crystal, space group, experiment, theory, remark, result
trigonal CaSn2S3, "P-3m1, No. 164", -, DFT-LDA, -, energy of formation -1.10 eV per atom
YRu3Ni2, P6/mmm, -, DFT (PBEsol), -, lattice constant a 5.025 Å; lattice constant c 4.111 Å; density 9.409 g/cm³; mean distance to the nearest neighbour 2.579 Å; mean distance from Ru to its 8 nearest neighbours 2.514 Å
BeCu2SiSe4, Amm2, -, AM05, doubtful: it includes the strain energy of another functional's geometry, energy of formation -0.34 eV per atom
hcp Au, "P63/mmc, No. 194", volume = 17.77 Å³/atom (diffraction), EAM (force field), -, volume 17.0 Å³ per atom